First-principles data

1. orthorhombic Zn4SSe2Te in Amm2: GGA-PBEsol atomic volume 22.9 Å^3/atom
2. orthorhombic HgZn3S2Se2 in Cmm2: HSE atomic volume 22.9 Å^3/atom
3. trigonal cesium rubidium potassium arsenide (CsRb3K2As2) in P3m1, under 2 GPa: BEEF-vdW atomic volume 39.2 Å^3/atom
4. Mg2Hg2ZnSe5 in R3m: r2SCAN+D4 atomic volume 26.5 Å^3/atom
5. monoclinic Pt3GeSe4Te4 in Cm: r2SCAN+rVV10 atomic volume 23.8 Å^3/atom
6. tetragonal Mg2SnSiN4 in I-4: r²SCAN atomic volume 12.2 Å^3/atom
7. NbO in Pm-3m, +1% uniaxial strain along [111]: GGA-PBEsol atomic volume 12.3 Å^3/atom [lab value: unstrained NbO (Pm-3m): volume = 12.44 Å³/atom (diffraction)]
8. rhombohedral NaScSeTe in R3m: mBEEF atomic volume 25.9 Å^3/atom
9. LaCo2As2 in Fmmm: GGA-PBEsol atomic volume 16.6 Å^3/atom [lab value: LaCo2As2 (I4/mmm): volume = 17.21 Å³/atom (298 K, diffraction)]
10. rutile SnO2 in P42/mnm, -1.5% uniaxial strain along [110]: r²SCAN atomic volume 12.0 Å^3/atom [lab value: unstrained SnO2 (P42/mnm): volume = 11.91 Å³/atom (diffraction)]
11. orthorhombic niobium molybdenum nitride (Nb4MoN5) in Amm2: vdW-DF-cx atomic volume 10.6 Å^3/atom
12. TiZrTaS6 in P3m1: rVV10 atomic volume 20.8 Å^3/atom